Calculated properties

| crystal | symmetry | system | measured | method | calculated band-gap energy [eV] |
|---|---|---|---|---|---|
| UCoGe | P6₃/mmc | - | UCoGe (Pnma): band gap = 0 eV (a metal, no gap) | hybrid DFT (HSE06) | 0.00 |
| In₆AlAs₂Sb₅ | Cm | - | - | hybrid DFT (HSE06) | 0.39 |
| SiSSe | P2₁/c | -2% uniaxial strain along [001] | - | GLLB-SC | 4.85 |
| r-TiAl₂ | - | +1.5% biaxial strain in the (001) plane | - | DFT-PBEsol | 0.00 |
| Kr | P63/mmc | - | Kr (solid, Fm-3m): band gap = 11.7 eV (20 K, optical absorption) | vdW-DF3-opt2 | 6.95 |
| Al₃B₃N₃SbP₂ | P31m | -0.75% biaxial strain in the (0001) plane | - | GW (G₀W₀@HSE06) | 1.78 |
| Hf3FeCo2 | P-3m1 | - | - | TASK | 0.00 |
| HfCuGa | P6̄2m | - | - | hybrid DFT (HSE06) | 0.00 |
| MoRu₅ | Cmmm | -2% biaxial strain in the (001) plane | - | DFT-PBEsol | 0.00 |
| Cs₂GeF₆ | Fm3̄m | - | - | HISS | 9.94 |
| YPd | Pm3̄m | - | - | DFT-PBEsol | 0.00 |
| MgZrPd₂ | P6₃/mmc | - | - | HSE03 | 0.00 |
| Ca₂GeS₃ | C2/c | - | - | DFT-PBEsol | 1.91 |
| fluorite-type PtSn₂ | - | +2.25% shear strain between [110] and [001] | - | AM05 | 0.00 |
| InGa₃BAs₅ | R3m | - | - | DFT (r2SCAN) | 0.00 |
| Ti₂WHf₃ | P4/mmm | - | - | hybrid DFT (HSE06) | 0.00 |
| elpasolite Cs2NaYBr6 | Fm-3m | -0.8% biaxial strain in the (001) plane | - | PBE0@PBE | 6.42 |
| VHf₄S₄Se₆ | P3m1 | - | - | rev-vdW-DF2 | 0.00 |
| rock-salt YTe | - | - | band gap = 0 eV (a metal, no gap) | r²SCAN+SOC | 0.00 |
| HfSn₂S₄Se₂ | P3̄m1 | - | - | rev-vdW-DF2 | 0.61 |
| Mn₃Fe₃PdNi | C2/m | - | - | DFT (r2SCAN) | 0.00 |
| AgSnAs | R3̄m | - | - | hybrid DFT (HSE06) | 0.00 |
| Ca₂BiTaO₆ | Fm3̄m | - | - | DD-r²SCANH | 3.50 |
| Ga₃AlBAs₅ | R3m | - | - | r²SCANh | 0.78 |